DFT results

* bismuth(III) telluride in R$\bar{3}$m, +2% biaxial strain parallel to (0001): HSE03 calculated band gap 0.35 eV [expt.: unstrained Bi2Te3 (R-3m): band gap = 0.15 eV (0 K)]
* In2GaP3 in P3m1, +1.5% uniaxial strain along [0001], other dimensions held: PET-OMat-S (machine-learned potential) energy relative to the unstrained cell 2.121 meV/atom, uniaxial stress, positive in tension 1.853 GPa
* Nb1 O6 Pb2 Sb1 in Amm2, +2.4% biaxial strain parallel to (001): HSE06@PBE calculated smallest direct gap 2.818 eV
* bismuth in P4/nmm, external pressure of 1.5 GPa: DFT (LDA) (remark: doubtful) volume 31.9 Å³ per atom [expt.: Bi (R-3m) at ambient pressure: volume = 35.38 Å³/atom (diffraction)]